DFT (PBEsol) gives the neutral V_{Cu} defect in GaCuZr [Imm2, #44] (24-atom simulation cell) a density of states within about 0.4 eV of the Fermi level of 0.683 states/eV per atom.
DFT (PBEsol) gives a (10-11) slab of Zr3O2 (around 12 Å in thickness) a lattice constant a of 5.542 Å, a lattice constant b of 11.01 Å, a mean distance to the nearest neighbour of 2.184 Å and a height between the outermost atoms of 10.35 Å.
As measured, Sn6Mn6Mg (P6/mmm) has an ordered moment of 2.29 μB (single crystal, for Mn, 5 K, single-crystal neutron diffraction). TM gives Sn6Mn6Mg [P6/mmm, #191] a density of states within about 0.4 eV of the Fermi level of 0.522 states/eV per atom, a spin polarisation near the Fermi level of -36.29 % and a largest spin moment on one atom of 2.375 μB.
DFT (PBEsol) predicts that Au4Pd4Cr [I4/mmm, #139] (remark: not the ground state) has an elastic constant C13 of 163.9 GPa, an elastic constant C33 of 227.0 GPa, an elastic constant C44 of 77.55 GPa, a largest spin moment on one atom of 3.172 μB, a Poisson's ratio (Hill average) of 0.365 and a longitudinal speed of sound in a polycrystal of 4.118 km/s.
r2SCAN meta-GGA predicts that the Mg_{Ag} defect in Cu2AgCo2 [R-3m, #166] (1 in every 7 substituted) has a lattice constant a of 2.596 Å, a lattice constant c of 31.90 Å, a mean distance from the doped site to its 12 nearest neighbours of 2.672 Å and a change in volume per atom of -0.404 %.
HSE06 hybrid DFT predicts that a (110) slab of AlCsSe2 [Ama2, #40] (13.8 Å thick) has an electron affinity of 2.30 eV.
r2SCAN meta-GGA predicts that the W_{Sc} defect in AlPd5Sc2 [Pbam, #55] (1 in every 8 substituted) has a density of states within about 0.4 eV of the Fermi level of 0.628 states/eV per atom.
SG4 gives a (100) slab of V2ZrCaO8 [I-4m2, #119] (10.5 Å thick) (remark: doubtful: it includes the strain energy of another functional's geometry) a surface energy of 0.41 J/m².